SnPtS₂Te₂ (Pm) by r2SCAN+rVV10 → computed HOMO-LUMO gap 0.152 eV
LiAlSnSe₄ (Imma) by r2SCAN → conduction-band effective mass 0.39 m₀
InGaAlSb₃ (P3m1), Ge_In (site 1 of 2), 1 out of 6 by r2SCAN → computed HOMO-LUMO gap 0.000 eV
BiGaO₃ (P2₁/c), (001) surface, 15.1 Å slab by PBEsol → surface energy γ 0.5 J m⁻²
Ga₆P₃AsSb₂ (P3m1), neutral V_Sb (site 2 of 2), 36-atom supercell by mBEEF (remark: doubtful) → total spin magnetic moment of the cell 0.374 Bohr magnetons, largest on-site spin moment 0.039 Bohr magnetons
Zn₂NBr (Pna2₁), (100) surface, 9.3 Å slab by vdW-DF-cx (remark: doubtful: it includes the strain energy of another functional's geometry) → surface energy γ 1.0 J m⁻²
chalcopyrite ZnGeSb₂ by HSE06 → average volume per atom 29 Å3/atom
zinc-blende SiGe (F-43m), vanadium-for-Si substitution, 1 out of 27 by r2SCAN (remark: doubtful: the moment doesn't fit the electron count, so bands are partly filled on this k-mesh) → computed max. energy gap near EF 0.757 eV, computed HOMO-LUMO gap 0.000 eV [observed: Si0.5Ge0.5 (alloy, amorphous): optical gap 1.45 eV (film, hydrogenated a-Si,Ge:H, about 50 at.% Ge, glow discharge, Tauc plot)]
MgPd7Sb2As2 (C2/m) by r2SCAN → length of lattice vector a 5.510 Å, b lattice parameter 5.510 Å, lattice parameter c 15.30 Å
Ca₆SnSiO₂ (P4/mmm) by MACE-MPA-0 (machine-learned potential) → mixing enthalpy with respect to Pm-3m Ca₃SnO and Pm-3m Ca₃SiO 0.421 meV/atom
holmium orthovanadate (HoVO₄) (I4₁/amd), neutral Vac_Ho, 36-atom supercell by r2SCAN0 → computed max. energy gap near EF 1.510 eV, computed HOMO-LUMO gap 1.209 eV, total spin magnetic moment of the cell 23 Bohr magnetons, largest on-site spin moment 4.468 Bohr magnetons [observed: undoped HoVO4 (I41/amd): band gap 3.79 eV (optical absorption)]
FeNi2 (Cmcm), (001) surface, 7.0 Å film by HISS (remark: doubtful: the cells may be in different spin or electronic states, so their differences needn't come from the stated change) → D(E) averaged from about 0.2 eV below to about 0.2 eV above EF 0.199 states/eV per atom, spin polarisation in the vicinity of the Fermi level 10.69 %, largest on-site spin moment 3.468 Bohr magnetons
Nb₄AgSnC₂ (P-6m2), (11-20) surface, 7.9 Å slab by TM → D(E) averaged from about 0.2 eV below to about 0.2 eV above EF 0.631 states/eV per atom
Fe₄IrAl₅ (P4/mmm), (110) surface, 4.1 Å slab by HISS (remark: doubtful: it includes the strain energy of another functional's geometry) → surface energy γ 1.1 J m⁻²
PdNi4 (C2/m), (100) surface, 10.8 Å film by PBEsol → WF 4.9 eV
GeSbTe₃ (R3m), 2D form, 2 monolayers by r2SCAN (remark: doubtful) → WF 4.9 eV
2H-niobium disulfide, Ga_Nb, 1 out of 8 by HSE06+D3(BJ) → D(E) averaged from about 0.4 eV below to about 0.4 eV above EF 0.322 states/eV per atom
cadmium diarsenide (CdAs₂) (P4₁2₁2), (001) surface, 20.6 Å slab by r2SCAN+D3(BJ) → IP 4.7 eV
PtAgBi₆ (R-3), Au_Ag, 1 out of 4 by vdW-DF3-opt1 (remark: doubtful: it includes the strain energy of another functional's geometry) → ΔE_sub -0.5 eV
La3FeC3 (Cmcm), (001) surface, 5.4 Å film by PBEsol → mean nearest-neighbour distance 2.086 Å, slab thickness d between the centres of the outermost atoms 2.926 Å, shortest interatomic distance 1.779 Å
V6SnGe (Pm-3), Sb substituting for Sn, 1 in 4 by r2SCAN → ΔE_sub -0.7 eV
ZrPd₃ (I4/mmm), (100) surface, 7.9 Å slab by SOGGA → D(E) averaged from about 0.2 eV below to about 0.2 eV above EF 0.471 states/eV per atom
Ta₂Nb₆AsP₇ (Amm2), Mo_Nb (site 4 of 4), 1 out of 12 by SOGGA → computed HOMO-LUMO gap 0.000 eV
Ag₃Au₅Sn₈ (C2/m) by PBEsol → average volume per atom 22 Å3/atom
Ti3TaIn2C2 (P3m1), (11-20) surface, 4.7 Å film by r2SCAN → WF 3.9 eV
SrMgZn₂F₈ (Cmmm) by r2SCAN+D3(BJ) → hole effective mass (harmonic mean over directions) 4.788 m₀
red lead (Pb₃O₄) (Pbam), Se_O (4-fold site), 1 out of 16 by HSE06 → ΔE_sub 1.8 eV
LuAuAl (P31m), neutral Alᵢ, 27-atom supercell by r2SCAN+SOC → D(E) averaged from about 0.4 eV below to about 0.4 eV above EF 0.305 states/eV per atom
strontium iron niobate (Sr₂FeNbO₆) (P2₁/c), (010) surface, 8.3 Å slab by PBEsol (remark: not the ground state; doubtful) → surface energy γ 1.0 J m⁻²
Hf₂S₃Se (Pm), 2D form, 3 monolayers by GW (G0W0@r2SCAN) → computed minimum direct energy gap 2.037 eV
scheelite-type strontium molybdate, H_O, with 12.5% hydrogen by MS1 → total spin magnetic moment of the cell 1 Bohr magnetons
W₂V₂S₅Se₃ (P3m1) by PBEsol+DMFT → largest long-lived d-shell local moment in the paramagnetic state 0.544 Bohr magnetons, highest instantaneous on-site magnetic moment of the d electrons 1.847 Bohr magnetons